r2SCAN+D3(BJ) run on rhombohedral BaLaTe2 (space group R-3m, No. 166), +2% isotropic strain within the (0001) plane finished: theoretical band gap = 0.00 eV
SevenNet-0+D3(BJ) (machine-learned potential) run on orthorhombic ZnTiO3 (space group Cmc2_1, No. 36) finished: lowest optical phonon at the zone centre (negative if imaginary) = 44.34 cm⁻¹
BEEF-vdW run on cubic Co3CdN (space group Pm-3m, No. 221) finished: volume = 11.6 Å³ per atom [observed: volume 11.34 Å³/atom (diffraction)]
DFT (r2SCAN) run on Zn4AsPN6 (space group Cm), +2% biaxial strain in the (010) plane finished: volume = 11.3 Å³ per atom
rSCAN run on tetragonal La2Sc2Si2N (space group I4/mmm, No. 139) finished: volume = 21.9 Å³ per atom
hybrid DFT (HSE06) run on tetragonal YCuBC (space group P4/nmm, No. 129) (remark: without LO-TO splitting) finished: highest zone-center phonon frequency = 1314 cm⁻¹
DFT (r2SCAN) run on trigonal TaNbCN (space group P-3m1, No. 164) finished: volume = 11.3 Å³ per atom
hybrid DFT (HSE06) run on orthorhombic InGa2Al2N5 (space group Imm2, No. 44) finished: lattice constant a = 3.201 Å, lattice constant b = 16.07 Å, lattice constant c = 4.535 Å, density = 5.386 g/cm³, mean distance to the nearest neighbour = 1.926 Å, mean distance from Ga to its 4 nearest neighbours = 1.960 Å
DFT (r2SCAN) run on orthorhombic Sc3GeSe2 (space group Immm, No. 71), uniaxial [100] strain of +1.5% finished: longest distance from Se to its first shell of neighbours = 2.823 Å, mean transverse strain = -0.367 %
DFT-LDA run on rhombohedral Sn7Si (space group R3m, No. 160) finished: volume = 31.1 Å³ per atom
DFT-LDA run on tetragonal CaZn2SiAs (space group I4mm, No. 107) finished: volume = 18.0 Å³ per atom
DFT (r2SCAN) run on tetragonal Zr4CN2 (space group I4/mmm, No. 139) finished: density = 6.762 g/cm³, mean distance to the nearest neighbour = 2.270 Å, lattice constant a = 4.604 Å, lattice constant c = 9.380 Å, mean distance from the Zr site to its first shell of neighbours = 2.305 Å
DFT-LDA run on hexagonal VMoS2Se2 (space group P-6m2, No. 187) finished: density of states within about 0.2 eV of the Fermi level = 0.634 states/eV per atom, spin polarisation near the Fermi level = -11.25 %, largest spin moment on one atom = 0.235 μB
DFT (r2SCAN) run on rhombohedral Rb3YI6 (space group R-3, No. 148) finished: density = 3.574 g/cm³, mean distance to the nearest neighbour = 3.230 Å, lattice constant a = 9.188 Å, lattice constant c = 21.10 Å, mean distance from the I site to its first shell of neighbours = 3.040 Å
DFT (r2SCAN) run on hexagonal BaCaSe2 (space group P6_3/mmc, No. 194), using the BaCaS2 cell parameters (remark: without LO-TO splitting) finished: highest zone-center phonon frequency = 274 cm⁻¹
PET-OMat-S (machine-learned potential) run on cubic BaNa2Mg (space group Fm-3m, No. 225) finished: shear modulus (Hill average) = 3.15 GPa, Young's modulus (Hill average) = 8.79 GPa, elastic constant C11 = 15.34 GPa, elastic constant C12 = 13.09 GPa, elastic constant C44 = 6.09 GPa, Poisson's ratio (Hill average) = 0.394
mBJ run on rhombohedral SrCd3C4N8 (space group R-3m, No. 166) finished: mean electron effective mass = 0.71 electron masses
RPA@r2SCAN run on monoclinic Li4S3OH4 (space group Pm, No. 6) (remark: doubtful: the cell and its end members may not have kept one structure) finished: energy of mixing from LiOH and LiSH in the Ama2 structure = 23.59 meV/atom
DFT (r2SCAN) run on orthorhombic Al3AsSb2 (space group Imm2, No. 44), under 1.5 GPa pressure finished: volume = 26.5 Å³ per atom
hybrid DFT (HSE06) run on tetragonal HfCuGa2 (space group P4/mmm, No. 123) finished: theoretical band gap = 0.00 eV
DFT (PBEsol) run on monoclinic NaGaSTe (space group Cc, No. 9) finished: bulk modulus = 28 GPa
GAM run on tetragonal Ag4TiTe4 (space group I-42m, No. 121), (110)-plane biaxial strain: -4.5%, cell clamped out of plane finished: energy relative to the unstrained cell = 28.70 meV/atom, mean in-plane stress, positive in tension = -3.241 GPa
PET-MAD-S 1.6+D3(BJ) (machine-learned potential) run on CsPbSe3 (space group P-1) finished: lowest optical phonon at the zone centre (negative if imaginary) = 27.77 cm⁻¹
WC run on monoclinic CsRbH2S2 (space group Pm, No. 6), +0.75% isotropic strain within the (100) plane finished: theoretical band gap = 3.00 eV
r2SCAN+D3(BJ)-ATM run on trigonal CsNaSeF6 (space group P312, No. 149), (0001)-plane biaxial strain: +2%, cell clamped out of plane finished: theoretical smallest direct gap = 4.862 eV
DFT (r2SCAN) run on monoclinic Cd3BiI3 (space group Pm, No. 6) finished: lowest optical phonon at the zone centre (negative if imaginary) = 15.61 cm⁻¹
DFT-LDA run on SrRhGa3 (space group I4mm) finished: volume = 19.2 Å³ per atom
DFT (PBEsol) run on monoclinic ZrMoSn2S8 (space group C2/m, No. 12) finished: bulk modulus = 34 GPa
hybrid DFT (HSE06) run on rhombohedral Pb2Zn2S3Se (space group R3m, No. 160) finished: theoretical smallest direct gap = 1.847 eV, hole mass (harmonic mean over directions) = 0.744 m_e
DFT (PBEsol) run on Cs4TlBr5 (space group I4) (remark: doubtful) finished: mean electron effective mass = 0.71 electron masses
mBEEF run on tetragonal K2TiH5 (space group P4/mmm, No. 123) finished: density of states within about 0.4 eV of the Fermi level = 0.345 states/eV per atom, largest spin moment on one atom = 0.779 μB
HSE12+SOC run on orthorhombic CaGaSi (space group Pmmm, No. 47) finished: volume = 21.7 Å³ per atom